Computed values

Crystal  Symmetry  System  Functional  Remark  Result  measured
orthorhombic Hf3NbMn4  Pmmm, No. 47  -  BEEF-vdW  doubtful: it includes the strain energy of another functional's geometry  formation energy from the elements -0.15 eV atom⁻¹  -
tetragonal CeRu2As2  I4/mmm, No. 139  -  DFT-LDA  -  formation energy from the elements -0.69 eV atom⁻¹  -
monoclinic Ca4Ni4Al  C2/m, No. 12  -  r2SCAN meta-GGA  -  mass per unit volume 3.816 g/cc; mean nearest-neighbour distance 2.589 angstrom; unit-cell parameter a 10.59 angstrom; lattice parameter b 4.105 angstrom; c-axis length 8.895 angstrom; conventional-cell β 108.3 deg  -
tetragonal CrAu4  I4/m, No. 87  FM configuration  r2SCAN meta-GGA  -  calculated electronic band gap 0.00 eV  -
monoclinic MoP2  C2/m, No. 12  ε_[001] = -2.4%, uniaxial  DFT (PBEsol)  -  average volume per atom 14.2 Å^3/atom  -
monoclinic Cr2Fe5Pd3  P2/m, No. 10  -  optB86b-vdW  doubtful  magnetic moment per atom 0.85 μB/atom  -
ramsdellite TiO2  Pnma, No. 62  uniaxially strained by +3% along [010], zero transverse strain  DFT (PBEsol)  -  electron effective mass m* 2.44 m_e  unstrained TiO2 (anatase, I41/amd): electron mass 1 m_e (single crystal)
SrTiSb2  R-3m  -  DFT (PBEsol)  -  formation energy from the elements -0.67 eV atom⁻¹  -
rhombohedral CrOsCo4Al2  R-3m, No. 166  -  r2SCAN meta-GGA  doubtful: it includes the strain energy of another functional's geometry  formation energy from the elements -0.23 eV atom⁻¹  -
HfZnGa  P63/mmc  -  DFT-LDA  doubtful: it includes the strain energy of another functional's geometry  formation energy from the elements -0.43 eV atom⁻¹  -
tetragonal BaSrCo4P8  P4/mmm, No. 123  P = 3 GPa  PBEsol+DMFT  -  largest screened d-shell local moment in the paramagnetic phase 0.170 Bohr magnetons; largest instantaneous d-electron local moment 1.345 Bohr magnetons; effective mass enhancement 1.257  -
CsCuF6  R-3  +1.5% biaxial strain in the (10-10) plane, other dimensions held  r2SCAN meta-GGA  doubtful  electron effective mass m* 3.87 m_e  -
hexagonal KLuO2  P63/mmc, No. 194  P = 10 GPa  r2SCAN meta-GGA  -  Hill shear modulus 73.41 GPa; VRH Young's modulus 187.3 GPa; elastic stiffness coefficient c11 269.7 GPa; elastic stiffness coefficient c12 95.44 GPa; elastic stiffness coefficient c13 75.51 GPa  -
triclinic C10H10O4Te2  P-1, No. 2  -  rVV10  -  average volume per atom 11.3 Å^3/atom  -
rhombohedral Al8PAs5Sb2  R3m, No. 160  (11-20) biaxial strain, ε = -1%  DFT (PBEsol)  -  calculated electronic band gap 0.21 eV  -
Ti3Ag3Au  Cmcm  Cmcm order with 44% unlike pairs  r2SCAN meta-GGA  -  N(E) within ~0.4 eV of E_F 0.501 states/eV per atom; spin polarisation of the electronic states near the Fermi level 6.31 %; maximum local spin moment 0.623 Bohr magnetons  -
hexagonal CaLa2Ag6  P6/mmm, No. 191  ε_[11-20] = -1.6%, uniaxial  HSE06 hybrid DFT  -  calculated electronic band gap 0.00 eV  -
tetragonal CdPbAs2  I-42d, No. 122  -  optB88-vdW  -  average volume per atom 31.5 Å^3/atom  -
monoclinic Li2MgSiS2Te2  C2, No. 5  -  PET-OMat-S (machine-learned potential)  -  incompressibility 34 GPa  -
monoclinic CoPtAl2  P21, No. 4  ε_[100] = +1.5%, uniaxial  DFT (PBEsol)  -  longest Co–neighbour distance in the first coordination sphere 2.958 angstrom; average transverse strain -0.437 %  -
Zr2Pt2GaAl  P-6m2  -  r2SCAN meta-GGA  -  formation energy from the elements -1.02 eV atom⁻¹  -
rhombohedral KBa2O6I  R-3, No. 148  -  HSE06 hybrid DFT  doubtful: the cell's symmetry or starting geometry may have kept it from a lower structure  calculated electronic band gap 4.89 eV  -
orthorhombic IrCo5Ag2  Amm2, No. 38  -  r2SCAN meta-GGA  -  magnetic moment per atom 1.35 μB/atom  -
tetragonal Ti5FeZn4  P4/mmm, No. 123  keeping the Zr5FeZn4 lattice  DFT (PBEsol)  -  magnetic moment per atom 0.05 μB/atom  -
monoclinic Ti3Nb2Cr2  C2/m, No. 12  -  MACE-MPA-0 (machine-learned potential)  without LO-TO splitting  highest phonon wavenumber at q = 0 (without LO–TO splitting) 239 cm^-1  -
trigonal CdAl2SnO6  P-3m1, No. 164  -  r2SCAN+D3(BJ)  -  average volume per atom 11.5 Å^3/atom  -
trigonal SrCoGaO6  P-31c, No. 163  -  PET-OMat-S (machine-learned potential)  -  average volume per atom 13.3 Å^3/atom  -
Sc2ZrPd  P4/mmm  -  HSE12s  -  calculated electronic band gap 0.00 eV  -
PbFCl-type BiOBr  -  (001) biaxial strain, ε = -1.5%  DFT-LDA  -  strong optical absorption onset E_onset at 10 μm⁻¹ 3.397 eV; spectral reflectance at 589 nm 23.42 %; index of refraction at 589 nm 2.876; absorption index k at 589 nm 0.000; index of refraction at 193 nm 1.564; absorption index k at 193 nm 2.129  BiOBr (layered BiOBr, P4/nmm): refractive index 2.2 (nanostructure, at 1550 nm, in the basal plane, spectral ellipsometry)
orthorhombic YAl  Cmcm, No. 63  -  rev-vdW-DF2  -  calculated electronic band gap 0.00 eV  -
triclinic C4H20B4Cl2N2O6  P-1, No. 2  ε_[010] = +0.8%, uniaxial  DD-RSH-CAM  -  calculated electronic band gap 8.30 eV  -
cubic Cr3Ni  Pm-3n, No. 223  -  MS-PBEl  -  spectral reflectance at 589 nm 70.71 %; index of refraction at 589 nm 3.533; absorption index k at 589 nm 5.263; index of refraction at 193 nm 0.828; absorption index k at 193 nm 2.428  -